DFT results

In the lab, K3Sb (Fm-3m) at ambient pressure shows a volume of 38.29 Å³/atom (diffraction). Calculations on cubic K₃Sb (at 3 GPa) with DFT (r2SCAN) yield a mean atomic volume of 33 Å3/atom.

With MACE-MPA-0 (machine-learned potential), we obtain for ZnBi₂SnO₆ in #146 (+1% uniaxial strain along [11-20]) a mean atomic volume of 14 Å3/atom.

In experiments on BiNbO4 (Pnna), the volume is 13.83 Å³/atom (diffraction). With SevenNet-l3i5 (machine-learned potential), we obtain for bismutocolumbite (BiNbO₄) a mean atomic volume of 15 Å3/atom.

In the lab, unstrained CaH2 (Pnma) shows a volume of 12.25 Å³/atom (150 K, diffraction). Calculations on cotunnite-type CaH₂ (-1.6% biaxial strain in the (010) plane) with PET-OMat-S (machine-learned potential) yield a mean atomic volume of 12 Å3/atom.

In experiments on Nb3Si (Pm-3m), the volume is 18.79 Å³/atom (diffraction). With DFT (PBEsol), we obtain for A15 Nb3Si in Pm-3n a mean atomic volume of 16 Å3/atom.

With PET-MAD-S 1.6 (machine-learned potential), we obtain for Pt2AgZn in Pmmm (-1% biaxial strain in the (100) plane) a mean atomic volume of 15 Å3/atom.

Calculations on ScInGa₂O₆ in #146 with DFT (PBEsol) yield a mean atomic volume of 11 Å3/atom.

Calculations on InGaAlP3 in P3m1 (-1% biaxial strain in the (0001) plane) with DFT (PBEsol) yield a mean atomic volume of 22 Å3/atom.